How well do first-principles methods describe TbSb (Fm-3m)?

Volume
- measured: 29.36 Å³/atom (diffraction)
- measured: 29.52 Å³/atom (diffraction)
- calculated, r2SCAN+rVV10: 29.57 Å³/atom
- calculated, DFT (r2SCAN): 30 Å³/atom
- calculated, DFT-PBE: 30.11 Å³/atom